Simulation summary

[r2SCAN meta-GGA] beta-CoB4O7, AFM, alternating (001) planes: largest spin moment on one atom = 2.711 μB
[DFT (PBEsol)] Co2PtSiO4 (Fmm2) (remark: doubtful: it relaxed to a cell whose proportions differ from the given one's by over 8%): largest spin moment on one atom = 2.323 μB
[HISS] MnAl (Pm-3m), parallel spins: largest spin moment on one atom = 3.522 μB [lab value: MnAl (τ, P4/mmm): ordered moment = 1.94 μB (for Mn)]
[LAK] Sr2OsBiO6 (R-3), in the Ba2OsBiO6 lattice (remark: doubtful: the run may have ended in a false, metastable or unconverged electronic or spin state): largest spin moment on one atom = 0.000 μB
[TM] SrMnWO6 (P312): largest spin moment on one atom = 2.725 μB
[BEEF-vdW] Pt4NiAg (P4/mmm), AFM, alternating (110) planes: largest spin moment on one atom = 0.646 μB
[r2SCAN meta-GGA] GdY3Cu2O8 (Amm2), +2% uniaxial strain along [010], other dimensions held: largest spin moment on one atom = 6.914 μB, energy relative to the unstrained cell = 5.980 meV/atom, uniaxial stress, positive in tension = 7.614 GPa
[DFT (PBEsol)] CuMnO2 (P-1), +1% uniaxial strain along [100], other dimensions held: largest spin moment on one atom = 3.488 μB, energy relative to the unstrained cell = 0.668 meV/atom, uniaxial stress, positive in tension = 2.336 GPa [lab value: unstrained CuMnO2 (triclinic, magnetically ordered, P-1): ordered moment = 3.05 μB (powder, for Mn, earlier neutron diffraction)]
[rMGGAC] RbMgCrF6 (P312): largest spin moment on one atom = 2.862 μB
[HSE06 hybrid DFT] BaLaNiPO6 (Cm): largest spin moment on one atom = 1.752 μB
[mBEEF] Ca2NiN2 (I4/mmm), +2.4% shear deformation between [001] and [110]: largest spin moment on one atom = 1.103 μB
[AM05] Ba2VO3H (Immm): largest spin moment on one atom = 1.194 μB
[DFT-LDA] HgMn3Se3Te (P3m1) (remark: not the ground state): largest spin moment on one atom = 4.280 μB
[HSE06+D3(BJ)] ZrVI6 (P-31m): largest spin moment on one atom = 2.586 μB
[DFT (PBEsol)] V2AgO6 (P-1), at 2 GPa: largest spin moment on one atom = 0.000 μB
[SCAN+rVV10] Mn2O3 (R-3): largest spin moment on one atom = 4.641 μB [lab value: Mn2O3 (Pbca): ordered moment = 3.5 μB (for Mn, 2 K, neutron powder diffraction)]